r2SCAN predicts that Zr$_2$N$_2$Te [P-3m1] has a volume per atom of 16.8 Å³ per atom.

PBEsol gives AlAgY [Imm2] a volume per atom of 20.9 Å³ per atom.

Experiment gives BaSi2 (P-3m1) a volume of 25.20 Å³/atom (diffraction). PBEsol gives barium disilicide [P4$_3$32] a volume per atom of 24.6 Å³ per atom.

MACE-MPA-0 (machine-learned potential) gives Mo$_6$NbTaTi [P312] (+0.75% (0001) biaxial strain) a volume per atom of 16.3 Å³ per atom.

PET-OMat-S (machine-learned potential) predicts that BaBe2NiB2O6F2 [P-3] has a volume per atom of 10.4 Å³ per atom.

r2SCAN-L predicts that CrCaO$_2$ [P4/mmm] (remark: not the ground state) has a volume per atom of 12.0 Å³ per atom.

In experiments on PbMoO4 (I41/a) at ambient pressure, the volume is 14.90 Å³/atom (diffraction). PET-MAD-S 1.6 (machine-learned potential) predicts that PbMoO4 [I41/a] (at 16 GPa) has a volume per atom of 12.7 Å³ per atom.

r2SCAN predicts that Ba3SrPd4Te4 [C2] (-0.75% biaxial strain in the (010) plane) has a volume per atom of 28.8 Å³ per atom.

When unstrained MoB (I41/amd) is measured, the volume is 10.23 Å³/atom (diffraction). r2SCAN gives MoB [I41/amd] (+3% uniaxial strain along [001]) a volume per atom of 10.5 Å³ per atom.

As measured, unstrained In2S3 (R-3c) has a volume of 21.83 Å³/atom (diffraction). PBEsol gives In2S3 [R-3c] (+0.5% uniaxial strain along [11-20]) a volume per atom of 22.0 Å³ per atom.

MS2 predicts that AuAlB$_4$ [P6/mmm] has a volume per atom of 9.4 Å³ per atom.

Experimentally, ZrGa (I41/amd) has a volume of 19.20 Å³/atom (diffraction). r2SCAN predicts that ZrGa [Cmcm] has a volume per atom of 19.2 Å³ per atom.

PBEsol predicts that PdRuHf$_2$P$_2$ [I-42d] has a volume per atom of 17.3 Å³ per atom.

r2SCAN gives W$_5$Ti$_2$ [C2/m] (-1.6% strain applied along the [010] axis) a volume per atom of 15.9 Å³ per atom.

MACE-MPA-0+D3(BJ) (machine-learned potential) predicts that Cd$_4$AsSe$_2$I [Fmm2] has a volume per atom of 31.1 Å³ per atom.

MACE-MPA-0 (machine-learned potential) gives Ca$_4$As$_2$ClI [R3m] (R3m ordering, 10% unlike pairs) a volume per atom of 29.8 Å³ per atom.

SevenNet-0 (machine-learned potential) gives Cd$_3$Hf$_9$CN$_2$ [P-3m1] a volume per atom of 18.2 Å³ per atom.

LDA predicts that HgIn2O4 [Fd-3m] has a volume per atom of 13.9 Å³ per atom.

MACE-MPA-0 (machine-learned potential) predicts that inverse Heusler AlCoMn$_2$ [F-43m] has a volume per atom of 11.7 Å³ per atom.

r2SCAN predicts that Al$_6$NbTi [Cmme] (under 6 GPa pressure) has a volume per atom of 15.0 Å³ per atom.

PBEsol predicts that Sr3SnTe4 [Pmm2] (+2% uniaxial strain along [001]) has a volume per atom of 35.5 Å³ per atom.

When CuCr2S4 (Fd-3m) is measured, the volume is 16.91 Å³/atom (diffraction). PET-OMat-S (machine-learned potential) gives copper thiochromite [Fd-3m] (initial structure: Fd-3m) a volume per atom of 17.0 Å³ per atom.

BLYP predicts that AlB$_2$N$_2$P [P3m1] has a volume per atom of 9.8 Å³ per atom.

In the lab, Zr2Si (I4/mcm) shows a volume of 19.39 Å³/atom (diffraction). PET-MAD-S 1.6 (machine-learned potential) predicts that dizirconium silicide [Pnma] has a volume per atom of 19.9 Å³ per atom.